DFT results

SnGeO4 (space group P21/c, #14) | DFT (PBEsol) | volume: 10.8 Å³/atom
hcp Al (space group P63/mmc), +0.5% biaxial strain in the (0001) plane | PET-OMat-S (machine-learned potential) | volume: 16.6 Å³/atom [measured: unstrained Al (Fm-3m): volume = 16.60 Å³/atom (diffraction)]
Zr3TiPt4Si4 (space group Pm), -1% biaxial strain in the (001) plane | r2SCAN meta-GGA | volume: 15.8 Å³/atom
Si2GeSb4 (space group P21/m, #11) | r2SCAN meta-GGA | volume: 32.6 Å³/atom
AuScSbCl (space group R3m, #160), at 1.5 GPa | DFT (PBE) | volume: 25.9 Å³/atom
rock salt BaS, at 1 GPa | DFT-LDA | volume: 30.4 Å³/atom [measured: BaS (Fm-3m) at ambient pressure: volume = 32.58 Å³/atom (diffraction)]
Sr2Ga3Al5 (space group P2, #3), at 1 GPa | PET-OMat-S (machine-learned potential) | volume: 21.6 Å³/atom
NbRu (space group P-6m2, #187) | DFT (PBEsol) | volume: 15.3 Å³/atom [measured: NbRu (P4/mmm): volume = 15.88 Å³/atom (diffraction)]
ZrTaSiGe (space group Pmm2, #25), at 8 GPa | DFT (PBE) | volume: 16.6 Å³/atom
Cu2AgSn2 (space group P3m1, #156) | RPBE | volume: 20.0 Å³/atom
PtCo3Si4 (space group Amm2, #38), +0.5% (010) biaxial strain | DFT (PBEsol) | volume: 11.8 Å³/atom
VSnS4 (space group P3m1, #156), -1.5% (0001) biaxial strain | MACE-MPA-0+D3(BJ) (machine-learned potential) | volume: 19.2 Å³/atom
zinc blende InP, +1% (001) biaxial strain | MACE-MPA-0 (machine-learned potential) | volume: 26.9 Å³/atom [measured: unstrained InP (F-43m): volume = 25.27 Å³/atom (diffraction)]
Ru3Pt2 (space group P-3m1) | DFT (PBE) | volume: 16.5 Å³/atom
ZrMoN2 (space group R-3m), at 20 GPa | PET-OMat-S (machine-learned potential) | volume: 10.4 Å³/atom
AgCu7O4 (space group P2/m) | MACE-MPA-0+D3(BJ) (machine-learned potential) | volume: 13.2 Å³/atom
B20 NiSi | SCAN | volume: 11.0 Å³/atom [measured: NiSi (Pnma): volume = 12.09 Å³/atom (diffraction)]
Pb2InSbO6 (space group P4/mmm, #123) | PET-MAD-S 1.6 (machine-learned potential) | volume: 13.8 Å³/atom
NaCl-type MnTe | DFT (PBEsol) (remark: not the ground state) | volume: 22.4 Å³/atom [measured: volume = 26.73 Å³/atom (diffraction)]
HfTiN2 (space group P4/mmm, #123), uniaxial strain ∥ [110]: +0.8% | DFT (PBEsol) | volume: 10.5 Å³/atom
ZrW2Mo (space group P2/m, #10), at 20 GPa | DFT (PBE) | volume: 15.8 Å³/atom
cotunnite-type BaBr2 | PET-OMat-S (machine-learned potential) | volume: 35.9 Å³/atom [measured: volume = 33.90 Å³/atom (diffraction)]
Li4InVO6 (space group Cm, #8), -1% (001) biaxial strain | PET-OMat-S (machine-learned potential) | volume: 11.9 Å³/atom
Pb2SnTiO6 (space group P4mm, #99), -1.5% (001) biaxial strain | DFT (PBEsol) | volume: 13.1 Å³/atom
RuTe2 (space group Pa-3), at 6 GPa | DFT (PBEsol) | volume: 20.7 Å³/atom [measured: RuTe2 (Pa-3) at ambient pressure: volume = 21.75 Å³/atom (diffraction)]
ilmenite CdTiO3 (space group R-3, #148), +1% (0001) biaxial strain | MACE-MPA-0 (machine-learned potential) | volume: 12.4 Å³/atom [measured: unstrained CdTiO3 (R-3): volume = 11.85 Å³/atom (diffraction)]
calcite-type VBO3 (space group R-3c, #167), -0.5% (0001) biaxial strain | DFT (PBE) | volume: 9.1 Å³/atom [measured: unstrained VBO3 (R-3c): volume = 8.64 Å³/atom (diffraction)]
PdPtPI (space group P3m1) | SevenNet-0 (machine-learned potential) | volume: 19.9 Å³/atom
GaAl3O6 (space group Cm, #8), uniaxial strain ∥ [100]: +1% | DFT (PBE) | volume: 10.1 Å³/atom
In4Sb3P (space group P-43m, #215) | DFT (PBE) | volume: 33.8 Å³/atom
TaMo (space group Cmmm) | PET-MAD-S 1.6 (machine-learned potential) | volume: 16.8 Å³/atom
YGa3O6 (space group R3, #146) | GFN1-xTB (tight binding) | volume: 9.9 Å³/atom